Simulation summary

cubic SnNi$_{3}$N [Pm-3m, no. 221], (111) in-plane biaxial strain of +3% by MACE-MPA-0 (machine-learned potential) (remark: without LO-TO splitting) → maximum zone-center phonon frequency (no LO-TO splitting) 386 cm⁻¹
monoclinic ordered In$_{0.6}$Ga$_{0.2}$Al$_{0.2}$P [Cm, no. 8] by rev-vdW-DF2 → electron band mass 0.08 m₀
trigonal ordered Ga$_{0.5}$Al$_{1.5}$NP [P3m1, no. 156], (0001) in-plane biaxial strain of +1.5% by vdW-DF2 → theoretical bandgap 0.0 eV
cubic InNi$_{2}$Nb [Fm-3m, no. 225] by SOGGA (remark: without LO-TO splitting) → maximum zone-center phonon frequency (no LO-TO splitting) 201 cm⁻¹
tetragonal PbHgS$_{2}$ [P-4m2, no. 115], at a pressure of 1 GPa by N12 (remark: without LO-TO splitting) → maximum zone-center phonon frequency (no LO-TO splitting) 261 cm⁻¹
monoclinic PbSn$_{3}$Ca$_{2}$Te$_{6}$ [C2, no. 5] by optB88-vdW (remark: doubtful: it includes the strain energy of another functional's geometry) → ΔH$_{f}$ -0.8 eV atom⁻¹
rhombohedral MnV$_{3}$Ti$_{2}$ [R-3m, no. 166] by HISS (remark: without LO-TO splitting) → maximum zone-center phonon frequency (no LO-TO splitting) 345 cm⁻¹
chalcopyrite BeSiN$_{2}$ by TPSS → cell volume per atom 8 Å3/atom [experiment: BeSiN2 (Pna21): volume = 8.36 Å³/atom (diffraction)]
cubic CrS$_{2}$ [Pa-3, no. 205] by DFT-r2SCAN (remark: without LO-TO splitting) → maximum zone-center phonon frequency (no LO-TO splitting) 336 cm⁻¹
trigonal ordered K$_{0.5}$Na$_{0.5}$ZnP [P-3m1, no. 164] by PET-OMAD-S+D3(BJ) (machine-learned potential) → isotropic shear modulus μ (Hill approximation) 30.22 GPa, aggregate Young's modulus Y (VRH) 73.05 GPa, elastic constant C$_{11}$ 140.4 GPa, elastic constant C$_{12}$ 38.77 GPa, elastic constant C$_{13}$ 20.94 GPa, elastic constant C$_{33}$ 32.47 GPa
tetragonal ordered Mg$_{0.5}$Cd$_{0.5}$Te [P-4m2, no. 115], (001) in-plane biaxial strain of +1.2% by DFT-r2SCAN → perpendicular strain ε$_{⊥}$ along the (001) normal -1.651 %
B4PAsSb2 [Amm2] by PET-OMAD-S (machine-learned potential) → lowest Γ-point phonon frequency excluding acoustic modes (imaginary reported as negative) 89.57 cm⁻¹, Tr(κ$_{L}$)/3 at 300 K 133.6 W m-1 K-1, κ$_{l}$,avg (300 K, no isotope scattering) 152.6 W m-1 K-1
SrSnO3 [R-3] by DFT-PBEsol → static dielectric constant κ 11 [experiment: SrSnO3 (perovskite, Pnma): static permittivity = 18 (ceramic, 293 K, at 1 MHz)]
cubic Ni$_{5}$Nb [F-43m, no. 216], at a pressure of 6 GPa by PBEsol+SOC → DOS within ~0.2 eV of E$_{F}$ 0.769 states/eV per atom
tetragonal Cu$_{5}$CaSi [P4/mmm, no. 123] by DFT-r2SCAN → ΔH$_{f}$ 0.1 eV atom⁻¹
Li4Ba2Ca2SbAs3 [Cm] by DFT-PBEsol (remark: doubtful: it relaxed to a cell whose proportions differ from the given one's by over 8%) → harmonic average of the effective mass of holes over crystal directions 0.174 m₀, isotropic shear modulus μ (Hill approximation) 31.46 GPa, aggregate Young's modulus Y (VRH) 75.22 GPa, highest zone-center phonon frequency of the computed cell 416.5 cm⁻¹, enthalpy of mixing ΔH$_{mix}$ from the P-3m1 end members Li$_{2}$BaCaAs$_{2}$ and Li$_{2}$BaCaSb$_{2}$ 10.38 meV atom⁻¹, Voigt-Reuss-Hill Poisson ratio ν$_{VRH}$ 0.195
monoclinic Zn$_{2}$SnMgTe$_{4}$ [C2/m, no. 12] by DFT-r2SCAN → mean distance d$_{avg}$ of the 6 nearest atoms from the Mg site 2.999 Å
rutile PbO$_{2}$, (100) in-plane biaxial strain of +2.4% by DFT-PBEsol (remark: doubtful: the gap is so narrow that the bands may be crossed or inverted) → theoretical bandgap 0.1 eV [experiment: unstrained PbO2 (β, P42/mnm): optical gap = 1.7 eV]
trigonal Al$_{4}$NP$_{2}$Sb [P3m1, no. 156] by DFT-r2SCAN → cell volume per atom 20 Å3/atom
Cd3SnS4 [I-42m] by DFT (LDA) (remark: doubtful: it includes the strain energy of another functional's geometry) → ΔH$_{f}$ -0.5 eV atom⁻¹
tetragonal ScCuS$_{2}$ [I-42d, no. 122] by DFT-PBEsol → theoretical bandgap 1.1 eV [experiment: ScCuS2 (P3m1): band gap = 1.8 eV (optical absorption)]
tetragonal ordered AgBr$_{0.2}$I$_{0.8}$ [I4/mmm, no. 139], (110) in-plane biaxial strain of -1% by r2SCAN+D4 → cell volume per atom 27 Å3/atom
monoclinic TiTeSe [Cm, no. 8] by DFT (LDA) (remark: doubtful: it includes the strain energy of another functional's geometry) → enthalpy of mixing ΔH$_{mix}$ from the P-3m1 end members TiTe$_{2}$ and TiSe$_{2}$ 8.702 meV atom⁻¹
cubic Pt$_{3}$IrTi$_{4}$Ge$_{4}$ [P-43m, no. 215] by DFT-r2SCAN → ΔH$_{f}$ -0.9 eV atom⁻¹